Q: What does DFT (PBE) give for ZrHfBa2O6 [P4/mmm, No. 123]?
A: The crystallographic density D_x is 7.082 g/cc, the mean nearest-neighbour distance is 2.278 Å, the unit-cell edge length a is 4.218 Å, the unit-cell parameter c is 8.439 Å and the mean distance between the barium site and the 12 closest atoms is 2.983 Å.

Q: What does SCAN give for M'-TaYO4 (remark: doubtful: it includes the strain energy of another functional's geometry)?
A: The E − E(P-4m2) is -250.1 meV atom⁻¹.

Q: What does DFT (r2SCAN) give for Cu2ThH2 [P6/mmm, No. 191]?
A: The density of electronic states g(E) within roughly 0.2 eV on either side of the Fermi level is 0.468 states/eV per atom.

Measurements on Mn5Si3 (P63/mcm) find an ordered moment of 2.3 μB (for Mn, the largest of the sites' moments).
Q: What does DFT (PBE) give for hexagonal Mn5Si3?
A: The density of electronic states g(E) within roughly 0.4 eV on either side of the Fermi level is 0.933 states/eV per atom, the spin polarization near the Fermi level is 1.03 % and the maximum spin magnetic moment on a single atom is 2.678 μB.

Task: estimate the GFN1-xTB (tight binding) result for ordered AlAs0.75Sb0.25 [Pmm2, No. 25] (remark: without LO-TO splitting).
Answer: highest phonon wavenumber at q = 0 (without LO–TO splitting) 358 cm^-1

Q: What does DFT (r2SCAN) give for WSeO6 [P4mm] (on the lattice of WMoO6) (remark: doubtful)?
A: The density of electronic states g(E) within roughly 0.2 eV on either side of the Fermi level is 0.259 states/eV per atom.

Task: estimate the DFT (LDA) result for B2 AlRu [Pm-3m, No. 221] (+2.4% (001) biaxial strain).
Answer: lowest Γ-point phonon frequency excluding acoustic modes (imaginary reported as negative) 303.1 cm^-1

Q: What does DFT (PBEsol) give for Al3Ga2ScN6 [C2/m, No. 12]?
A: The directionally averaged hole effective mass (harmonic mean) is 0.614 m_e, the modulus of rigidity (Hill average) is 166.8 GPa, the Hill Young's modulus E_H is 406.0 GPa, the Voigt-Reuss-Hill Poisson ratio ν_VRH is 0.217 and the polycrystalline P-wave velocity is 9.363 km s⁻¹.